Within DFT-LDA, the Ni₂Sn(101̄0) surface in P6₃/mmc (11.0-Å-thick slab) is found to have a calculated bandgap energy of 0.0 eV.

Cs₂SnBrI₃ in Immm was studied in HSE06 hybrid DFT, where its calculated bandgap energy equals 1.5 eV.

the MgZr₂Sn(100) surface in I4/mmm (6.5-Å-thick slab) was studied in HSE06 hybrid DFT, where its calculated bandgap energy equals 0.0 eV.

The (110) surface of Ti3TaNb in C2/m (9.6 Å film) was studied in HISS, where its calculated bandgap energy equals 0.0 eV.

Within r2SCAN meta-GGA, the TaRh₃(0001) surface in R3̄m (4.4-Å-thick slab) is found to have a calculated bandgap energy of 0.0 eV.

FeCo₄PtNi₆ in Immm was studied in DFT (PBEsol), where its calculated bandgap energy equals 0.0 eV.

the GaB₂P₃(100) surface in Imm2 (6.7-Å-thick slab) was studied in HISS, where its calculated bandgap energy equals 1.7 eV.

The (010) surface of TaRu3Co2Al4 in Amm2 (4.2 Å film) was studied in HSE06 hybrid DFT, where its calculated bandgap energy equals 0.0 eV.

the CsLiCdTe₂(100) surface in I4̄m2 (9.2-Å-thick slab) was studied in N12-SX, where its calculated bandgap energy equals 2.6 eV.

Within mBEEF, CdZn₃Se₂Te₂ in Cm is found to have a calculated bandgap energy of 1.2 eV.

Within r2SCAN meta-GGA, the Rb₂CdZn₂S₄(010) surface in C2/m (3.9-Å-thick slab) is found to have a calculated bandgap energy of 3.0 eV.

Co₄Pd₃Pt₃Ni₂ in P1 was studied in HSE06 hybrid DFT, where its calculated bandgap energy equals 0.0 eV.

In₃As₂P in Cmc2₁ was studied in HSE06 hybrid DFT, where its calculated bandgap energy equals 0.8 eV. In experiments on In3As2P (alloy, F-43m), the band gap is 0.7 eV (0 K, transmission edge and photoluminescence).

A slab cut parallel to the (112̄0) plane of BaSrCu₂Si₂ (≈8 Å thick, Ba → Ca substitution at the outermost Ba sites) was studied in HSEsol+SOC (remark: doubtful: so small a gap may close between the k-points), where its calculated bandgap energy equals 0.1 eV.

Within DFT (PBEsol), the Ag₃CuAl₂(110) surface in P4mm (6.4-Å-thick slab) is found to have a calculated bandgap energy of 0.0 eV.

A slab cut parallel to the (001) plane of AlSn₄ (≈13 Å thick, Sn → In substitution at the outermost Sn sites) was studied in HSE06 hybrid DFT, where its calculated bandgap energy equals 0.0 eV.